Calculated properties

orthorhombic Hg$_2$SeTe$_2$Zn (space group Imm2), at 6 GPa
functional: mBJ
theoretical band-gap energy: 0.65 eV

chalcopyrite AgAlSe2 (space group I-42d), +2% uniaxial strain along [001]
functional: B1WC
theoretical band-gap energy: 2.21 eV
expt.: unstrained AgAlSe2 (I-42d): band gap = 2.55 eV

Zn3MoN4 (space group Pmn21), -3% biaxial strain in the (001) plane, other dimensions held
functional: HSE06
theoretical band-gap energy: 3.28 eV

tetragonal AgTiZr (space group P4/mmm), on the lattice of ZrTiCu
functional: HSE06
theoretical band-gap energy: 0.00 eV

orthorhombic MoNb$_6$Pt$_3$W$_2$ (space group Immm)
functional: PBEsol
theoretical band-gap energy: 0.00 eV

CsCl-type CoSi (space group Pm-3m)
functional: MS-B86bl
theoretical band-gap energy: 0.00 eV

orthorhombic Ba$_3$O$_7$Ti$_2$ (space group Fmm2), at 7.5 GPa
functional: B1WC
theoretical band-gap energy: 3.27 eV

hexagonal Ag$_3$Al$_5$ (space group P$\bar{6}$m2)
functional: LDA
theoretical band-gap energy: 0.00 eV

hexagonal GeIr$_3$Pt$_3$Si$_2$ (space group P$\bar{6}$2m)
functional: HSE03+SOC
theoretical band-gap energy: 0.00 eV

tetragonal AgCd$_2$GaTe$_4$ (space group I$\bar{4}$2m), on the lattice of Mg2AgGaTe4
functional: HSE06
theoretical band-gap energy: 1.41 eV

trigonal Al$_2$AsBi$_5$In$_4$ (space group P3m1)
functional: WC
theoretical band-gap energy: 0.00 eV

orthorhombic ordered GaP$_{0.5}$As$_{0.5}$ (space group Pmc2$_1$)
functional: HSE06
theoretical band-gap energy: 1.77 eV
expt.: GaP0.5As0.5 (alloy, F-43m): band gap = 2.0 eV (300 K)

orthorhombic ordered Mg$_{0.2}$Hg$_{0.8}$S$_{0.2}$Te$_{0.8}$ (space group Imm2)
functional: HISS
theoretical band-gap energy: 0.64 eV

tetragonal Cl$_4$Cs$_2$F$_2$Se (space group I4/mmm), +2.25% uniaxial strain along [110]
functional: HSE06
theoretical band-gap energy: 3.59 eV

tetragonal AuLiO$_2$Te$_2$Y$_2$ (space group P$\bar{4}$m2), +1.6% uniaxial strain along [100]
functional: evGW0@r2SCAN
theoretical band-gap energy: 1.55 eV

Cd7Se4Te3 (space group R3m)
functional: HISS
theoretical band-gap energy: 0.00 eV

monoclinic ordered Sb$_2$Se$_2$Te$_{0.5}$S$_{0.5}$ (space group P2/m)
functional: HISS
theoretical band-gap energy: 0.56 eV

KCdP (space group P-6m2)
functional: r2SCAN
theoretical band-gap energy: 0.56 eV

rhombohedral CsF$_3$Ge (space group R3c)
functional: MVS
theoretical band-gap energy: 5.06 eV

Ru2PtGa4 (space group I4/mmm)
functional: HISS+SOC
theoretical band-gap energy: 0.00 eV

Na2LiAgBe4Sb4 (space group C2/m)
functional: B3LYP
theoretical band-gap energy: 1.45 eV

4H-CSi, -0.5% biaxial strain in the (11-20) plane
functional: GFN1-xTB (tight binding)
theoretical band-gap energy: 2.39 eV
expt.: unstrained CSi (4H, P63mc): band gap = 3.1 eV (298 K)

cubic InPdPtY (space group F$\bar{4}$3m)
functional: LAK
theoretical band-gap energy: 0.00 eV

Cd3ZnSe4 (space group Amm2)
functional: PBEsol
theoretical band-gap energy: 0.53 eV

Pb2SiGe3 (space group Imm2), on the lattice of Sn2SiGe3
functional: r2SCAN
theoretical band-gap energy: 0.00 eV

orthorhombic AlO$_3$Sc (space group Pmc2$_1$)
functional: evGW@r2SCAN
theoretical band-gap energy: 7.17 eV

monoclinic Ru<sub>2</sub>PtCuAl<sub>2</sub> (space group C2, No. 5)
functional: HSE03+SOC
theoretical band-gap energy: 0.00 eV

Ga2AlN3 (space group I-4m2), +1.6% uniaxial strain along [110]
functional: LDA
theoretical band-gap energy: 2.50 eV
expt.: Ga2AlN3 (alloy, P63mc): band gap = 4.09 eV (film, photoluminescence peak)

SrNbNO2 (space group I4cm), -0.5% uniaxial strain along [110]
functional: HSE06
theoretical band-gap energy: 2.83 eV
expt.: unstrained SrNbNO2 (perovskite): optical gap = 1.8 eV

cubic AlCuTiZn (space group F$\bar{4}$3m)
functional: HSE03+SOC
theoretical band-gap energy: 0.00 eV

orthorhombic BrH$_4$ILi$_2$O$_2$ (space group Pmm2), -0.5% uniaxial strain along [001]
functional: r2SCAN
theoretical band-gap energy: 4.49 eV

wurtzite TeZn (space group P6$_3$mc)
functional: PBEsol
theoretical band-gap energy: 1.28 eV
expt.: TeZn (P63mc): band gap = 2.3 eV (nanostructure, micro-photoluminescence of single nanowires at room temperature)